Q: What does r²SCAN+D3(BJ) give for a neutral S vacancy (site 4 of 4) in Mo3ReS8 (Imm2) (24-atom cell)?
A: The density of states within about 0.4 eV of the Fermi level is 0.171 states/eV per atom.

Q: What does GGA-PBEsol give for ordered SrAl0.25Ga0.75SiH (P3m1, no. 156)?
A: The formation energy is -0.47 eV/atom.

Task: estimate the r²SCAN0 result for ordered Ba0.5Sr0.5TiO3 (Fm-3m, no. 225).
Answer: calculated band gap 4.35 eV
In the lab, Ba0.5Sr0.5TiO3 (alloy, Pm-3m) shows an optical gap of 3.96 eV (film).

Q: What does GGA-PBE give for a (100)-oriented surface of γ′-Cu3Al (6.4 Å thick layer)?
A: The mean distance to the nearest neighbour is 2.597 Å, the distance between the film's outermost nuclei is 4.363 Å and the shortest distance between two atoms is 2.579 Å.

Task: estimate the r²SCAN+SOC result for a (11-20)-oriented surface of Pb2CGe (R3m, no. 160) (4.9 Å thick layer) (remark: doubtful).
Answer: density of states within about 0.2 eV of the Fermi level 0.393 states/eV per atom

Q: What does PET-MAD-S 1.6+D3(BJ) (machine-learned potential) give for an isolated sheet of W3S5Te (Cm, no. 8) (1L)?
A: The formation energy is -0.76 eV/atom.

Task: estimate the HSE06 hybrid DFT result for Cd_Ga in rhombohedral GaF3 (1 out of 8).
Answer: calculated widest gap near the Fermi level 6.337 eV, calculated gap between filled and empty levels 0.000 eV, net spin moment of the cell 1 μB and largest spin moment on one atom 0.203 μB
In experiments on undoped GaF3 (R-3c), the band gap is 9.8 eV.

Q: What does GGA-PBE give for NaLiSn4As4 (P2/m)?
A: The volume is 25.6 Å³/atom.

Q: What does revPBE give for AuCu3-type LaPb3?
A: The density of states within about 0.2 eV of the Fermi level is 0.693 states/eV per atom.

Task: estimate the GGA-PBEsol result for a neutral Sc-on-In antisite in YScInN3 (P3m1) (24-atom cell, from the pure elements).
Answer: formation energy -4.18 eV

Task: estimate the DFT-LDA result for a (11-20)-oriented surface of LaYO3 (P-3m1, no. 164) (7.5 Å thick layer).
Answer: mean distance to the nearest neighbour 2.201 Å, distance between the film's outermost nuclei 5.973 Å and shortest distance between two atoms 2.086 Å

Q: What does MACE-MPA-0 (machine-learned potential) give for cubic double perovskite Ba2ZnWO6?
A: The volume is 14.1 Å³/atom.
Experiment gives it a volume of 13.37 Å³/atom (diffraction).